rhombohedral As2Te3 (+0.8% [0001] uniaxial strain) was studied in rev-vdW-DF2, where its average volume per atom equals 28 Å3/atom. As measured, unstrained As2Te3 (C2/m) has a volume of 28.47 Å³/atom (diffraction).

Within r2SCAN, rhombohedral Mg2 O6 Pb1 Zr1 in R3, No. 146 is found to have a theoretical band gap of 2.8 eV.

Within PBEsol, orthorhombic Cu3 Ir2 Ni1 in Pmmm, No. 47 is found to have a density of electronic states g(E) within roughly 0.2 eV on either side of the Fermi level of 0.983 states/eV per atom, a VRH shear modulus G of 84.03 GPa, a Young's modulus (Voigt–Reuss–Hill average) of 225.4 GPa, a Poisson's ratio (Voigt–Reuss–Hill average) of 0.341, a polycrystalline longitudinal elastic wave velocity vl of 4.928 km s⁻¹ and an aggregate shear-wave velocity VS of 2.419 km s⁻¹.

Within PET-OMat-S (machine-learned potential), InGa5B2N8 in R3m is found to have an average volume per atom of 11 Å3/atom.

trigonal O6 Sb1 Y1 Zr1 in P312, No. 149 was studied in SevenNet-l3i5 (machine-learned potential), where its bulk elastic modulus equals 136 GPa.

Within revTPSS, rhombohedral Cr1 La2 Mg1 O6 in R-3, No. 148 (ε_biax = +1.6% in the (0001) plane) is found to have a net spin moment of 0.2 μ_B/atom.

Within r2SCAN, Ni2C in P42/mnm (on the lattice of Ni2N) is found to have a density of electronic states g(E) within roughly 0.2 eV on either side of the Fermi level of 0.316 states/eV per atom.

hexagonal Ga2 La1 in P6/mmm, No. 191 (+2% [1-100] uniaxial strain) was studied in r2SCAN, where its density of electronic states g(E) within roughly 0.2 eV on either side of the Fermi level equals 0.458 states/eV per atom, its average electron speed at the Fermi level equals 5.142 10⁵ m/s, its E_strain equals 4.384 meV/atom and its uniaxial normal stress (compression negative) equals 2.953 GPa.

A nanosheet of Bi1 Ge1 Sb1 Se4 was studied in GW (G₀W₀@r²SCAN), where its theoretical band gap equals 0.6 eV.

Within PBEsol+DMFT, cubic Be5 Fe1 in F-43m, No. 216 (+3% strain along [001], no Poisson relaxation) is found to have a theoretical band gap of 0.0 eV.

Within HSE06, trigonal C1 Si4 Sn1 in P3m1, No. 156 (ε_biax = -3% in the (0001) plane) is found to have a theoretical band gap of 0.0 eV.

B2 CoGa was studied in HISS, where its density of electronic states g(E) within roughly 0.2 eV on either side of the Fermi level equals 0.241 states/eV per atom and its average electron speed at the Fermi level equals 3.768 10⁵ m/s.